Computed values

Measurements on NaAgF4 (I4/mcm) find a density of 4.23 g/cm³ (KBrF4 type, powder, X-ray density). With r2SCANh, we obtain for NaAgF4 (I4/mcm, tetragonal) a theoretical Eg (direct) of 3.03 eV, a mass density of 4.37 g/cm^3 and an energy above the convex hull of competing phases of -94 meV atom⁻¹.
Calculations on Na2Mn2S3 (C2/c) with HSE yield a theoretical Eg (direct) of 3.53 eV.
Calculations on In2RuO5 (Pnma, orthorhombic) with r²SCAN yield a theoretical Eg (direct) of 0.35 eV.
Calculations on MgCN2 (R-3m) with HSE yield a theoretical Eg (direct) of 5.90 eV.
Calculations on LaBi3O6 (P21, monoclinic) with r2SCAN+rVV10 yield a theoretical Eg (direct) of 3.36 eV.
Calculations on KNaMoO2F4 (P4/nmm, tetragonal) with HSE yield a theoretical Eg (direct) of 3.34 eV.
Calculations on RuWO4 (P21212) with r2SCAN+rVV10 yield a theoretical Eg (direct) of 1.03 eV.
With r2SCAN+U, we obtain for WTc2O6 (P42/mnm) a theoretical Eg (direct) of 0.83 eV.
With HSE, we obtain for Mo5O12 (Pbcn, orthorhombic) a theoretical Eg (direct) of 2.08 eV and a mass density of 3.69 g/cm^3.
With r2SCANh, we obtain for LiGaGeSiN4 (I-4, tetragonal) a theoretical Eg (direct) of 4.59 eV, a mass density of 4.71 g/cm^3 and an energy above the convex hull of competing phases of 21 meV atom⁻¹.
Experimentally, AgBiSe2 (P-3m1) has a band gap of 0.6 eV (at an unstated temperature). With HSE, we obtain for rhombohedral silver bismuth diselenide (R-3m, rhombohedral) a theoretical Eg (direct) of 1.37 eV and a theoretical band gap including spin-orbit coupling of 0.36 eV.
Calculations on Y3TcO7 (C2221, orthorhombic) with HSE yield a theoretical Eg (direct) of 1.99 eV.
Calculations on Cd7CoCr22S40 (Cm, monoclinic) with r²SCAN yield a theoretical Eg (direct) of 0.23 eV.
With HSE06+D3, we obtain for chlorine azide (Cmc21, orthorhombic) a theoretical Eg (direct) of 3.89 eV, a mass density of 1.77 g/cm^3 and an energy above the convex hull of competing phases of 832 meV atom⁻¹.
With HSE, we obtain for zirconium orthogermanate (I41/a, tetragonal) a theoretical Eg (direct) of 5.98 eV, a theoretical band gap including spin-orbit coupling of 5.82 eV, a mass density of 6.07 g/cm^3 and an energy above the convex hull of competing phases of -15 meV atom⁻¹.
Calculations on SrV3NSe4 (P-1, triclinic) with r²SCAN yield a theoretical Eg (direct) of 0.38 eV.
Calculations on FrK2As (Fm-3m, cubic) with HSE yield a theoretical Eg (direct) of 1.14 eV.
With r2SCAN+rVV10, we obtain for Pb2TiO6 (C2/c, monoclinic) a theoretical Eg (direct) of 1.07 eV.
Calculations on Ag7Mg7Fe3AlO3F27 (P3, trigonal) with HSE yield a theoretical Eg (direct) of 2.86 eV.
With r2SCAN+U, we obtain for dimolybdenum pentoxide (P-1, triclinic) a theoretical Eg (direct) of 1.45 eV.
With HSE, we obtain for ZrSn2O4 (I4/mmm, tetragonal) a theoretical Eg (direct) of 1.76 eV and a theoretical band gap including spin-orbit coupling of 1.46 eV.
With r²SCAN, we obtain for InWO3 (C2/m, monoclinic) a theoretical Eg (direct) of 1.84 eV.
Calculations on Tb2MgS4 (Fd-3m, cubic) with r²SCAN (remark: 4f levels left out) yield a theoretical Eg (direct) of 2.16 eV.
Calculations on RbCuFe2Se4 (P31, trigonal) with HSEsol yield a theoretical Eg (direct) of 1.71 eV, a theoretical band gap including spin-orbit coupling of 1.61 eV, a mass density of 4.88 g/cm^3 and an energy above the convex hull of competing phases of 85 meV atom⁻¹.